Computed values

1. SrAg₅ (space group F4̄3m), constrained to the CaAg₅ lattice: vdW-DF density of states within about 0.2 eV of the Fermi level 0.440 states/eV per atom
2. InCuSb₂ (space group Cmmm): HSE computed band gap 0.00 eV
3. BaYAu2 (space group P4/mmm): GGA-PBEsol resistivity times mean free path, ρλ (in the basal plane) 12.38 10⁻¹⁶ Ω m², resistivity times mean free path, ρλ (along c) 12.49 10⁻¹⁶ Ω m², Poisson's ratio (Hill average) 0.323, longitudinal speed of sound in a polycrystal 3.019 km/s, transverse speed of sound in a polycrystal 1.545 km/s, elastic Debye temperature 174.1 K
4. Ga₂Se₅ (space group C2/m): LDA volume 23.2 Å³/atom
5. Ga₃AlAsSb₃ (space group P3m1), -2% uniaxial deformation along [112̄0]: PET-OMAD-S (machine-learned potential) lowest optical phonon at the zone centre (negative if imaginary) 36.35 cm⁻¹
6. Ba₂SrCaS₄ (space group P2/m), +0.75% uniaxial deformation along [100]: sX-LDA computed smallest direct gap 2.569 eV, energy relative to the unstrained cell 0.279 meV/atom, uniaxial stress, positive in tension 0.529 GPa
7. VPt₂Ni₂ (space group C2/m): RPA@r2SCAN energy of formation -0.34 eV/atom
8. O (oxygen) (space group Cmcm): LDA computed band gap 1.06 eV
9. 2H-NbSe2 (space group P63/mmc), +3% biaxial strain in the (0001) plane: LDA volume 22.2 Å³/atom; vs observed: unstrained NbSe2 (P63/mmc): volume = 21.44 Å³/atom (diffraction)
10. Zn3Al2Te6 (space group R3): HISS computed smallest direct gap 2.837 eV
11. LiInSeS (space group I2₁2₁2₁): GGA-PBEsol bulk modulus 36 GPa
12. Fe₄Ga₃ (space group I4/mmm): BLYP (remark: doubtful: it includes the strain energy of another functional's geometry) energy of formation 0.04 eV/atom
13. rhombohedral lanthanum aluminate, -4.5% biaxial strain parallel to (0001), zero out-of-plane strain: SG4 static permittivity 21.9; vs observed: unstrained LaAlO3 (R-3c): static permittivity = 24.1 (single crystal, K11 and K33 about equal, at 145 GHz)
14. Sr₅Mg (space group P6̄2m): HSE (remark: doubtful: it includes the strain energy of another functional's geometry) energy of formation 0.07 eV/atom
15. MoPdSe₄ (space group P2₁/c): GGA-PBEsol bulk modulus 117 GPa
16. Rb2CdBr4 (space group I4/mmm): HSE (remark: doubtful) hole mass (harmonic mean over directions) 0.754 m_e